* Fe3O5 in Ima2: r2SCAN density ρ 4.19 g/cm^3, energy above the convex hull of competing phases 136 meV/atom, atomization energy per atom 4.98 eV atom⁻¹, density of states at the Fermi level 0.15 per eV per atom
* Hf$_{3}$O$_{20}$Ti$_{7}$(3 0 1) surface in P2$_{1}$/c, #14: r2SCAN surface energy γ 1.03 J/m^2
* In$_{3}$O$_{6}$Sn in R3, #146: r²SCAN+rVV10 minimum plasma energy over polarizations 3.17 eV, median-to-maximum ratio of the plasma frequencies along the three principal axes 1, solar absorption efficiency of a flat surface 61 %, visible light transmittance of a film 10 nm thick 96 %, plasmonic quality factor −ε$_{1}$/ε$_{2}$ at 633 nm 0.00, reflectance at 633 nm 3 %
* CdGe8S in R3m, (10-11) surface: r2SCAN surface energy γ 0.93 J/m^2
* CdMn$_{4}$S$_{8}$Zn$_{3}$ in Cmm2, #35: r2SCAN G 23 GPa, Young's modulus E 62 GPa
* Al$_{5}$Mg$_{2}$Rh$_{3}$ in R$\bar{3}$m, #166: r2SCAN V/N 14.4 Å³/atom
* GeNbTe$_{3}$ in P3m1, #156: r²SCAN+D4 formation enthalpy -0.32 eV atom⁻¹
* Ag$_{2}$HgS$_{4}$Ti in Pmn2$_{1}$, #31: HSE06 highest Γ-point phonon frequency without LO–TO splitting (HSE06) 427 cm-1, maximum IR mode intensity calculated with HSE06 954 km/mol per formula unit, summed intensity of all IR-active modes per unit volume with the HSE06 hybrid functional 17.51 km/mol per Å³, fraction of the total IR intensity in the strongest line (HSE06) 29 %, frequency ω of the mode with the highest IR intensity at the HSE06 level 387 cm-1
* Co$_{12}$InMnSn$_{6}$ZnZr$_{7}$ in F$\bar{4}$3m, #216: r2SCAN density ρ 8.35 g/cm^3, energy above the convex hull of competing phases 70 meV/atom, atomization energy per atom 4.72 eV atom⁻¹, density of states at the Fermi level 0.27 per eV per atom
* Sc$_{2}$Sn$_{3}$Ti$_{3}$(10$\bar{1}$2) surface in P6$_{3}$/mcm, #193: r2SCAN electron work function 3.98 eV
* infinite-layer LaNiO$_{2}$: r²SCAN+U formation enthalpy -2.44 eV atom⁻¹
* AuCd$_{2}$GaTe$_{4}$ in I$\bar{4}$, #82, temperature: 600, bands: hse06, carriers: holes, doping: 19: phonons at Γ and the response to a field (r²SCAN+rVV10) AMSET input static dielectric constant ε$_{0}$ 14.4, effective polar optical phonon energy 14 meV
* MgNi$_{4}$Th in F$\bar{4}$3m, #216: r²SCAN, for the best-conducting or the mean polarisation (remark: above a zero of ε1 at 0.15 eV that is too damped to count) E$_{pl}$ of the lowest plasmon mode (best-conducting or average polarization) 9.94 eV
* ZrO2 in C2/m: r²SCAN0 theoretical minimum direct band gap 7.55 eV, density ρ 4.66 g/cm^3; vs expt.: ZrO2 (monoclinic, P21/c): smallest direct gap = 5.3 eV (electron energy loss spectroscopy); ZrO2 (phase not stated): density = 5.8 g/cm³ (fused material)
* V3SiN in Cmcm: r2SCAN magnetic moment per atom 0.00 μB per atom
* Al$_{4}$GeSiTe$_{2}$ in P3m1, #156: HSE06 theoretical bandgap energy 0.45 eV